Q: What does r2SCAN meta-GGA give for AlInSb2 (P-4m2)?
A: The average volume per atom is 32.2 Å³ per atom.

Task: estimate the DFT (PBEsol) result for InAlGa₃Sb₅ (Pm).
Answer: average volume per atom 30.0 Å³ per atom

Q: What does MACE-MPA-0 (machine-learned potential) give for HfCoNiSi₂ (I-4m2)?
A: The average volume per atom is 13.6 Å³ per atom.

Q: What does PET-OMAD-S (machine-learned potential) give for Y3Sc4N7 (C2/m)?
A: The average volume per atom is 12.5 Å³ per atom.

Task: estimate the PBE+D3(BJ) result for GeSSe (P3m1).
Answer: average volume per atom 20.8 Å³ per atom

Task: estimate the GFN1-xTB (tight binding) result for SnSi₇ (Cm).
Answer: average volume per atom 23.0 Å³ per atom

Q: What does DFT (PBE) give for Zr₂OsCu (P4/mmm)?
A: The average volume per atom is 17.6 Å³ per atom.

Task: estimate the r2SCAN meta-GGA result for high quartz (SiO₂).
Answer: average volume per atom 13.6 Å³ per atom
When it is measured, the volume is 13.23 Å³/atom (diffraction).

Task: estimate the PBEsol+D3 result for Zn₃SeTe₂ (P3m1).
Answer: average volume per atom 26.2 Å³ per atom

Q: What does DFT-LDA give for In₃Ga₂P₅ (Imm2)?
A: The average volume per atom is 22.7 Å³ per atom.

Q: What does r2SCAN meta-GGA give for CO2 (P6222)?
A: The average volume per atom is 8.1 Å³ per atom.
When CO2 (Pa-3) is measured, the volume is 14.82 Å³/atom (150 K, diffraction).

Q: What does DFT (PBEsol) give for Cs₂HgS₂ (Pbam)?
A: The average volume per atom is 36.1 Å³ per atom.